Calculated properties

Within r2SCAN+rVV10, Cs<sub>4</sub>CrP<sub>2</sub>I<sub>2</sub> (space group P2/m, No. 10) is found to have a magnetic moment per atom of 0.00 μB per atom. WCl<sub>3</sub> (space group C2/m, No. 12) was studied in r2SCAN+U+rVV10, where its site magnetic moment (max.) equals 1.89 μB, its saturation magnetization equals 0.00 T and its energy of the lowest non-ferromagnetic order relative to the ferromagnetic state equals -43.2 meV per magnetic atom. WF<sub>3</sub> (space group C2/m, No. 12) was studied in HSE06+D3, where its site magnetic moment (max.) equals 0.80 μB and its saturation magnetization equals 0.00 T. Within PBEsol, CoPd<sub>2</sub>Hg (space group I4/mmm, No. 139) is found to have a ΔE<sub>f</sub> of 0.04 eV per atom. CuBO3 (space group R-3c) was studied in r²SCAN, where its magnetic moment per atom equals 0.00 μB per atom. Within r2SCAN+rVV10, K<sub>2</sub>Mn<sub>2</sub>OSe<sub>2</sub> (space group I4/mmm, No. 139) is found to have a site magnetic moment (max.) of 4.04 μB, a saturation magnetization of 0.00 T and an energy of the lowest non-ferromagnetic order relative to the ferromagnetic state of -103 meV per magnetic atom. As measured, P2O5 (Pnma) has a volume of 11.50 Å³/atom (233 K, diffraction). P<sub>2</sub>O<sub>5</sub> (space group P321, No. 150) was studied in r2SCAN+rVV10, where its V/N equals 12.4 Å³ per atom. Within r2SCAN+rVV10, W<sub>2</sub>SeS<sub>2</sub>Cl (space group Pmm2, No. 25) is found to have a magnetic moment per atom of 0.00 μB per atom. Cs3Ni2O5 (space group Cm) was studied in r2SCAN+rVV10, where its theoretical energy gap equals 0.18 eV. Within LDA against the same structure, PdBi<sub>2</sub> (space group Pnnm, No. 58) (compare: structure) is found to have a ΔE (LDA) relative to the lower-lying structure reported for this attempt of 46 meV atom⁻¹. Within r²SCAN, Ca<sub>5</sub>Al<sub>2</sub>As<sub>2</sub>S<sub>5</sub> (space group P3m1, No. 156) is found to have a magnetic moment per atom of 0.00 μB per atom. The (111) face of L10 TaIr was studied in r²SCAN, where its specific surface energy equals 2.99 J/m². Experiment gives Sr2NI (R-3m) a volume of 26.69 Å³/atom (150 K, diffraction). Within r2SCAN+rVV10, Sr<sub>2</sub>NI (space group R-3m, No. 166) is found to have a V/N of 26.6 Å³ per atom. Within HSE06, HgCdP<sub>4</sub>N<sub>8</sub> (space group P-4, No. 81) is found to have a theoretical energy gap of 3.90 eV. Experiment gives YNbO4 (C2/c) a volume of 12.36 Å³/atom (diffraction). YNbO<sub>4</sub> (space group I4<sub>1</sub>/amd, No. 141) was studied in a learned potential, at 300 K with vibrations, on a structure that the potential relaxed and DFT didn't, where its volume at room temperature from a machine-learned potential including vibrational effects equals 14.49 Å³ per atom. YFe<sub>2</sub>B<sub>2</sub> (space group I4/mmm, No. 139) was studied in r²SCAN, where its mass per unit volume equals 6.19 g cm⁻³, its energy relative to the most stable decomposition products equals 47 meV atom⁻¹, its atomization energy per atom equals 5.51 eV per atom and its N(E<sub>F</sub>) equals 0.33 per eV per atom. Experimentally, NaV2O5 (Pmmn) has a volume of 12.12 Å³/atom (diffraction). Within r²SCAN, NaV<sub>2</sub>O<sub>5</sub> (space group Pmmn, No. 59) is found to have a V/N of 12.1 Å³ per atom. Within r2SCAN+U, MnFeO<sub>3</sub> (space group Cc, No. 9) is found to have an energy of the lowest non-ferromagnetic order relative to the ferromagnetic state of -136 meV per magnetic atom. As measured, Na2Se (Fm-3m) has a volume of 26.31 Å³/atom (diffraction). Na2Se (space group Cmce) was studied in r2SCAN+rVV10, where its V/N equals 24.4 Å³ per atom. Cs<sub>2</sub>NaLuF<sub>6</sub> (space group Fm-3m, No. 225) was studied in r²SCAN, where its r2SCAN electronic dielectric constant equals 2.28. Within r²SCAN, Ca<sub>3</sub>RhO<sub>6</sub> (space group P2<sub>1</sub>/c, No. 14) is found to have a V/N of 12.7 Å³ per atom. Within r²SCAN, K<sub>5</sub>Ag<sub>3</sub>F<sub>12</sub> (space group P-1, No. 2) is found to have a mass per unit volume of 3.74 g cm⁻³ and an energy relative to the most stable decomposition products of 16 meV atom⁻¹. Within r²SCAN, Mn<sub>4</sub>Ni<sub>7</sub>Cu<sub>2</sub>Ge<sub>3</sub> (space group R3m, No. 160) is found to have a magnetic moment per atom of 1.12 μB per atom. Within r2SCAN+U, Li<sub>2</sub>V<sub>3</sub>O<sub>7</sub> (space group R3, No. 146) is found to have a V/N of 10.1 Å³ per atom.